Task: estimate the GGA-PBEsol result for A-type Y₂O₃ (P3̄m1, #164).
Answer: static relative permittivity 19.3
As measured, Y2O3 (Ia-3) has a static permittivity of 15 (gate dielectric).

Q: What does GGA-PBE give for FeBaGe (Pnma, #62)?
A: The heat of formation is -0.24 eV/atom.

Task: estimate the rVV10 result for CdSnO2 (P4/nmm) (at 1 GPa).
Answer: CBM effective mass 0.59 m_e

Task: estimate the LDA result for AlB3N4 (Amm2) (at 2 GPa).
Answer: CBM effective mass 0.75 m_e

Q: What does GGA-PBE give for GeSi₂O₆ (C2, #5)?
A: The volume per atom is 13.7 Å^3/atom.

Task: estimate the non-SCC DFTB (tight binding) result for α-quartz SiO₂ (under biaxial strain of -2.4% in the (0001) plane).
Answer: ΔE vs. the undeformed cell 3.545 meV per atom and mean in-plane stress (negative in compression) -2.032 GPa

Task: estimate the PET-OMat-S (machine-learned potential) result for TiPbLiH₆ (F4̄3m, #216) (under biaxial strain of +1% in the (001) plane).
Answer: ΔE vs. the undeformed cell 0.524 meV per atom and mean in-plane stress (negative in compression) 0.708 GPa

Task: estimate the PET-OMAD-S (machine-learned potential) result for AlGaSb₂ (P4̄m2, #115) (under an applied pressure of 2 GPa).
Answer: min. optical phonon freq. at Γ (imag. as negative) 55.13 cm-1

Task: estimate the WC result for InScN₂ (P4/mmm, #123) (strained +1.12% in shear between [100] and [001]).
Answer: ΔE vs. the undeformed cell 0.605 meV per atom and τ 1.446 GPa

Q: What does LAK give for Ni₆Ir₂GeSi₇ (Pm, #6) (remark: doubtful: it includes the strain energy of another functional's geometry)?
A: The heat of formation is -0.39 eV/atom.

Q: What does rev-vdW-DF2 give for CdI2-type MnI₂ (under an applied pressure of 6 GPa) (remark: not the ground state)?
A: The a-axis lattice constant is 3.908 Å, the unit-cell edge length c is 6.263 Å, the density is 6.190 g/cm3, the nearest-neighbor distance averaged over all atoms is 2.800 Å, the minimum distance from I to its nearest neighbors is 2.800 Å and the longest I–neighbour distance in the first coordination sphere is 2.800 Å.
When MnI2 (CdI2 type, P-3m1) at ambient pressure is measured, the density is 5.04 g/cm³ (from neutron lattice constants). When MnI2 (P-3m1) at ambient pressure is measured, a = 4.16 Å.

Task: estimate the r²SCAN result for AlGaIn₂Sb₄ (P4̄m2, #115) (+3% [001] uniaxial strain).
Answer: theoretical VBM–CBM gap 0.29 eV

Task: estimate the GGA-PBE result for an atomically thin sheet of WSe₂.
Answer: theoretical VBM–CBM gap 1.55 eV

Q: What does GGA-PBE give for NiRuPt₂Si₄ (Pm, #6) (under an applied pressure of 12 GPa)?
A: The N(E) within ~0.2 eV of E_F is 0.326 states/eV per atom.

Q: What does MEAM (force field) give for CoTi (Pm3̄m, #221) (under biaxial strain of -0.75% in the (001) plane)?
A: The min. optical phonon freq. at Γ (imag. as negative) is 307.1 cm-1.

Task: estimate the r²SCAN result for W₅VK₂O₁₈ (Cmmm, #65).
Answer: theoretical E_CBM − E_VBM over the mesh k-points only (may exceed the true E_g, taken as 0 if below 0.1 eV) 0.00 eV

Task: estimate the vdW-DF-cx result for TiZrGe (Cmcm).
Answer: volume per atom 18.1 Å^3/atom

Task: estimate the LDA result for rocksalt CsF (Fm3̄m, #225).
Answer: directionally averaged hole effective mass (harmonic mean) 1.747 m_e

Task: estimate the GGA-PBE result for NbSi (Cmmm, #65) (remark: without LO-TO splitting).
Answer: highest-frequency Γ mode without LO–TO splitting 396 cm-1

Task: estimate the revPBE result for rocksalt HgO.
Answer: volume per atom 15.2 Å^3/atom
As measured, HgO (Imm2) has a volume of 16.13 Å³/atom (diffraction).

Task: estimate the GW (G0W0@PBE) result for zincblende SnC.
Answer: theoretical lowest direct bandgap 1.319 eV

Task: estimate the rSCAN result for MoAl₂ (P3̄m1, #164).
Answer: N(E) within ~0.2 eV of E_F 0.542 states/eV per atom and average Fermi velocity 4.380 10⁵ m/s

Q: What does LDA give for CuO (P4₂/mmc, #131) (-1.2% [001] uniaxial strain)?
A: The theoretical VBM–CBM gap is 0.00 eV.

Task: estimate the GGA-PBEsol result for TlPbI2Br (P21/m).
Answer: theoretical lowest direct bandgap 1.638 eV

Task: estimate the PET-OMAD-S (machine-learned potential) result for GaAlAsSb (P3m1) (+1.6% uniaxial strain along [0001]).
Answer: volume per atom 25.9 Å^3/atom

Q: What does LDA give for L10-ordered GaMn?
A: The N(E) within ~0.2 eV of E_F is 0.533 states/eV per atom, the average Fermi velocity is 4.706 10⁵ m/s, the spin polarization ratio near the Fermi energy is -30.43 % and the maximum local spin moment is 2.206 μB.

Task: estimate the Stillinger-Weber (force field) result for Zn₃Cd₂S₃Se₂ (R3m, #160) (-1.5% [0001] uniaxial strain).
Answer: volume per atom 22.8 Å^3/atom

Task: estimate the GW (G0W0@PBE) result for CaCl₂ (P4₂/mnm, #136).
Answer: theoretical lowest direct bandgap 8.204 eV
As measured, CaCl2 (Pnnm) has a band gap of 10.5 eV (single crystal, XPS and quantum yield).

Task: estimate the GGA-PBE result for Ga₂Ca₃N₄ (C2/c, #15) (with the lattice vectors of Ca₃Al₂N₄).
Answer: directionally averaged hole effective mass (harmonic mean) 0.550 m_e

Task: estimate the GGA-PBEsol result for HfSi₃O₈ (Immm, #71).
Answer: volume per atom 9.0 Å^3/atom

Q: What does PET-OMat-S (machine-learned potential) give for ZrTaC2 (P4/mmm)?
A: The volume per atom is 12.0 Å^3/atom.

Q: What does GGA-PBEsol give for NbZrSr₂O₆ (P4/mmm, #123)?
A: The N(E) within ~0.2 eV of E_F is 0.239 states/eV per atom.